Computed values

PBEsol run on V3Si (space group P4/mmm) finished: density of states within about 0.2 eV of the Fermi level = 0.955 states/eV per atom, mean Fermi velocity = 2.372 10⁵ m/s, Drude plasma energy (mean over directions) = 3.659 eV, Drude plasma energy (in the basal plane) = 3.554 eV, Drude plasma energy (along c) = 3.861 eV, resistivity times mean free path, ρλ (mean over directions) = 9.970 10⁻¹⁶ Ω m² [expt.: V3Si (Pm-3n): plasma energy 3.4 eV (Drude fit to optical constants)]